Calculated properties

Sn2 Te3 (R-3m), bromine dopant on a tellurium site (BrTe) (3-fold site), 1 out of 21 by HSE06 (remark: doubtful: it includes the strain energy of another functional's geometry) → energy of substitution -0.62 eV
(10-10)-oriented Al3 La3 Si2 Zn1 surface (P-62m), 18.7 Å thick film by HISS (remark: doubtful: it includes the strain energy of another functional's geometry) → γ_surf 1.04 J m⁻²
Al3 As2 B3 P4 (P3m1), neutral arsenic vacancy defect (VAs) (4-fold site), 48-site supercell by PBEsol (remark: doubtful: the moment doesn't fit the electron count, so bands are partly filled on this k-mesh) → total magnetization of the cell 0.556 μB, largest atomic spin magnetic moment 0.157 μB
CaNi2In2 (I4/mmm), (100) surface, 6.5 Å film by r2SCAN → mean nearest-neighbour distance 2.562 angstrom, slab thickness between the outermost nuclei 4.591 angstrom, smallest interatomic separation 2.248 angstrom
tetragonal strontium tin oxide by MACE-MPA-0 (machine-learned potential) → mean atomic volume 13.7 Å³ per atom [lab value: SrSnO3 (Pnma): volume 13.13 Å³/atom (diffraction)]
Zr3Ti3SiAs2 (P-62m), (10-10) surface, 17.9 Å film by HSE06 → computed E_gap 0.00 eV
Ge2 La1 Mn1 Rh1 (I-4m2), platinum dopant on a rhodium site (PtRh), 1 out of 6 by PBEsol → lattice parameter along the a axis 4.105 angstrom, c-axis length 10.70 angstrom, mean distance between the dopant and its 4 nearest neighbours 2.496 angstrom, atomic volume change ΔΩ/Ω0 0.379 %
Au3Ag2In (Pmmn), (100) surface, 7.2 Å film by HSE06 (remark: doubtful) → DOS within ~0.2 eV of EF 0.262 states/eV per atom
Cu3 La1 O12 Ru4 (Im-3), fluorine dopant on an oxygen site (FO), 1 out of 24 by HISS (remark: doubtful: the cells may differ in a second way, such as a distortion that only some of them made, so their differences needn't come from the stated change) → DOS within ~0.4 eV of EF 0.199 states/eV per atom
Ag3 La1 Zn2 (P6/mmm), neutral lanthanum interstitial (La(i)), 36-atom host supercell, chemical potentials taken from the elemental phases by LDA (remark: doubtful: it includes the strain energy of another functional's geometry) → energy of formation 0.87 eV
(11-20)-oriented Cu3 Ni1 surface (P-6m2), 5.0 Å thick film by LDA → work function φ 4.48 eV
NbMo11Al4 (I-42m), neutral Nb-on-Al antisite, 32-atom cell by HSE06 → DOS within ~0.4 eV of EF 0.365 states/eV per atom